Within DFT-PBEsol, the (100) surface of Na2AgPO4 [I-42m] (9.6 Å film) is found to have a calculated direct gap E_g,dir of 1.192 eV.
Within DFT-PBEsol, a neutral vacancy on the chromium sublattice in CCrHfN [Cm] (supercell of 32 atoms) (remark: doubtful: the moment doesn't fit the electron count, so bands are partly filled on this k-mesh) is found to have a total spin moment m_s of the cell of 2.798 μ_B and a maximum atom-resolved spin moment of 1.822 μ_B.
Within DFT-PBEsol, Al substituting for Co in HfCo2Ga [P4/mmm] (1 in 16) (remark: doubtful: the average over energy may be far from the value at the Fermi level itself, and can even change the other way) is found to have a D(E) averaged from about 0.4 eV below to about 0.4 eV above E_F of 0.692 states/eV per atom.
ordered BaZr0.5Ti0.5O3 [Fm-3m] was studied in DFT-PBEsol, where its lattice parameter along the a axis equals 8.146 angstrom, its density equals 6.264 g/cm3, its average nearest-neighbor distance ⟨d_NN⟩ equals 2.170 angstrom and its mean interatomic distance between barium and its 12 nearest neighbouring atoms equals 2.881 angstrom.
Within DFT-HSE06, Br3LiPb [P21/m] is found to have a lattice parameter along the a axis of 7.292 angstrom, a length of lattice vector b of 4.468 angstrom and a unit-cell parameter c of 10.41 angstrom.
Within DFT-r2SCAN, Pd5Se4 [P21/c] is found to have a minimum optical phonon frequency ω_min at the Γ point (imaginary modes negative) of 44.22 cm^-1.
Cl2N3S2V [P-1] was studied in r2SCAN+D3(BJ), where its lattice parameter along the a axis equals 5.641 angstrom, its length of lattice vector b equals 6.899 angstrom and its unit-cell parameter c equals 7.709 angstrom. Experiment gives Cl2N3S2V (P-1) a = 5.713, b = 6.957, c = 7.729 Å (single crystal, single-crystal X-ray diffraction, on the paper's own axes).
Within DFT-PBEsol, a (100) slab of Ga2Hf2W [P4/mbm] (t_film = 6.9 Å) is found to have a work function of 3.84 eV.
A (001) slab of ordered Ba0.75Sr0.25 [Cmcm] (t_film = 10.3 Å) was studied in DFT-HSE06 (remark: doubtful: it includes the strain energy of another functional's geometry), where its surface energy σ equals 0.31 J/m^2.
Within DFT-r2SCAN, a neutral vacancy on the molybdenum sublattice in C4MoNb6Ta [P3m1] (supercell of 48 atoms) is found to have a D(E) averaged from about 0.4 eV below to about 0.4 eV above E_F of 0.429 states/eV per atom.
Within DFT-HSE06, a (100)-oriented slab of BaGa3Mg (around 14 angstroms thick, outermost gallium swapped out for tin) is found to have a calculated band-gap energy of 0.00 eV.
A neutral vacancy on the arsenic sublattice (5-fold site) in As3Ca2Cu4Ge [P-4m2] (30-atom supercell, elemental reference states) was studied in DFT-r2SCAN, where its formation energy equals 3.00 eV.
Within DFT-r2SCAN, a neutral vacancy on the calcium sublattice in CaCl3K [Cmcm] (supercell of 30 atoms) (remark: doubtful: the cell, or its vacuum, may be too small for this result) is found to have an average outward displacement of the defect's nearest neighbors of 0.351 angstrom and a largest host-atom relaxation distance of 0.633 angstrom.
Within DFT-HSE06, a (010) slab of BaCuScTe3 [P21/m] (t_film = 8.5 Å) is found to have an ionization potential (IP) of 5.16 eV.
A (001) slab of ordered Mg0.2Cd0.8O [I4/m] (t_film = 6.9 Å) was studied in DFT-PBEsol, where its surface energy σ equals 0.70 J/m^2.
A (100)-oriented slab of Al2IrTi (thickness ≈ 8 Å) was studied in DFT-PBEsol, where its D(E) averaged from about 0.2 eV below to about 0.2 eV above E_F equals 0.509 states/eV per atom.
Within PBEsol+DMFT, TiTaCo2Al4 [P4mm] is found to have a maximum dynamically screened moment of a d shell in the paramagnetic state of 0.212 μ_B and a largest equal-time local magnetic moment of any d shell of 1.639 μ_B.
Within DFT-r2SCAN, LuVO4 [C2/c] is found to have a lattice parameter along the a axis of 7.044 angstrom, a length of lattice vector b of 11.01 angstrom and a unit-cell parameter c of 4.982 angstrom.
Co5FePd2 [P3m1] was studied in DFT-PBEsol, where its elastic tensor component C13 equals 132.5 GPa, its elastic tensor component C33 equals 384.2 GPa, its elastic tensor component C44 equals 33.80 GPa, its maximum atom-resolved spin moment equals 2.689 μ_B, its ν_VRH equals 0.374 and its longitudinal sound velocity v_l (polycrystalline) equals 5.515 km/s.
CoPSe [P213] was studied in HSEsol, where its calculated band-gap energy equals 1.60 eV.
A (100)-oriented slab of As2CaCo4 (with a thickness of about 14 Å, orientation given in the ordered crystal's own axes) was studied in DFT-r2SCAN (remark: doubtful), where its work function equals 4.59 eV.
Substitutional sodium on the silicon site in AlB2-type Si2Y (6.25% Na doping) was studied in r2SCAN+D3(BJ) (remark: doubtful), where its D(E) averaged from about 0.4 eV below to about 0.4 eV above E_F equals 0.456 states/eV per atom.
Within DFT-PBEsol, BiCs3CuRb2Sb [R3m] is found to have a directionally averaged hole effective mass (harmonic mean) of 0.970 m_e, a Voigt–Reuss–Hill shear modulus of 6.46 GPa, an aggregate Young's modulus Y (VRH) of 16.82 GPa, a maximum zone-centre phonon frequency ω_max of the modelled cell of 224.5 cm^-1, a mixing enthalpy with respect to R-3m Cs3Rb2CuSb2 and R-3m Cs3Rb2CuBi2 of 0.463 meV/atom and a ν_VRH of 0.303.
The (10-10) surface of TaFeGe [P-62m] (21.4 Å film) was studied in DFT-PBEsol, where its surface energy σ equals 2.81 J/m^2.
Within DFT-r2SCAN, Sn substituting for Ge (5-fold site) in LaCoGe3 [I4mm] (1 in 15) is found to have a D(E) averaged from about 0.4 eV below to about 0.4 eV above E_F of 0.377 states/eV per atom.
A neutral mercury-on-iodine antisite defect (site 4 of 5) in AgHg2I5 [P1] (32-atom supercell, elemental reference states) was studied in DFT-HSE06 (remark: doubtful: it includes the strain energy of another functional's geometry), where its formation energy equals 1.51 eV.
A neutral vacancy on the nitrogen sublattice (site 1 of 4) in Al3AsN2 [P3m1] (supercell of 48 atoms) was studied in DFT (LDA), where its D(E) averaged from about 0.4 eV below to about 0.4 eV above E_F equals 0.153 states/eV per atom.
Within PET-MAD-S 1.6 (machine-learned potential), a (100) slab of Au4Ti [I4/m] (t_film = 6.5 Å) is found to have a surface energy σ of 1.62 J/m^2.
A (100) slab of FeNi3Pt4 [I4/mmm] (t_film = 3.8 Å) was studied in DFT-HSE06 (remark: doubtful: it includes the strain energy of another functional's geometry), where its surface energy σ equals 2.06 J/m^2.
A neutral neon interstitial defect in SbSn3Y2 [I41/amd] (24-atom supercell, elemental reference states) was studied in PET-OMAD-S (machine-learned potential), where its formation energy equals 3.49 eV.
NiTa4V [Amm2] was studied in DFT-r2SCAN, where its D(E) averaged from about 0.4 eV below to about 0.4 eV above E_F equals 1.045 states/eV per atom and its mixing enthalpy with respect to Cmmm V5Ni and Cmmm Ta5Ni equals 1.888 meV/atom.
Within DFT-HSE06, a (001) slab of AgS2Y [P-421m] (t_film = 16.3 Å) is found to have a surface energy σ of 0.57 J/m^2.